compound  space group  system  functional  remark  result  experiment
ordered Ga0.5In0.5As0.5Sb0.5  R3m  -  PBE  -  energy of formation -0.21 eV per atom  -
Ni3PdGe4  Pm  -  PBEsol  -  computed band gap 0.00 eV  -
K4GeCS6  Cm  same cell size and shape as Ag4GeCS6  PBE  without LO-TO splitting  top optical phonon 910 cm⁻¹  -
HfZrPbMgO6  I-4  -  PBE  doubtful: it includes the strain energy of another functional's geometry  energy of formation -2.66 eV per atom  -
K2Zn3P2Br2  Ima2  +4.5% shear strain between [001] and [100]  PET-MAD-S 1.6 (machine-learned potential)  doubtful  energy relative to the unstrained cell -2.425 meV/atom; shear stress -0.114 GPa  -
titanium monosulfide  Fm-3m  -  r²SCAN+rVV10  -  density of states within about 0.4 eV of the Fermi level 0.919 states/eV per atom  -
GeSc2Se2Te2  I-4m2  +2.25% [100] uniaxial strain  PBE  doubtful: the gap is so narrow that the bands may be inverted  mean electron mass 0.34 electron masses  -
Hg2ZnSTe2  P3m1  -  MACE-MPA-0 (machine-learned potential)  -  elastic constant C44 13.99 GPa; Poisson's ratio (Hill average) 0.326; longitudinal speed of sound in a polycrystal 2.982 km/s; transverse speed of sound in a polycrystal 1.514 km/s; elastic Debye temperature 160.4 K  -
wurtzite InN  P63mc  at 1.5 GPa  PBE+D3(BJ)  -  volume 15.6 Å³ per atom  InN (P63mc) at ambient pressure: volume = 15.39 Å³/atom (diffraction)
Ga2NP  P3m1  -  PET-MAD-S 1.6 (machine-learned potential)  -  bulk modulus 117 GPa  -
ZnGeO2  C2/m  at 3 GPa  HSE06@PBE  -  computed smallest direct gap 2.671 eV  -
calcium zinc sulfide CaZn3S4  P3m1  -  PBEsol  without LO-TO splitting  top optical phonon 374 cm⁻¹  -
ordered In0.4Ga0.6N  R3m  shear strain of +4.5% between the [1-100] and [11-20] directions  PET-MAD-S 1.6 (machine-learned potential)  -  energy relative to the unstrained cell 7.465 meV/atom; shear stress 4.081 GPa  -
rubidium lanthanum titanium sulfide RbLaTi2S6  P4/mmm  -  PBEsol  -  volume 21.1 Å³ per atom  -
WMoO6  P4mm  -2% biaxial strain in the (001) plane  PBE  -  volume 14.4 Å³ per atom  -
lead niobium tin oxide Pb2NbSnO6  P4/mmm  -  PBE  -  energy of formation -1.64 eV per atom  -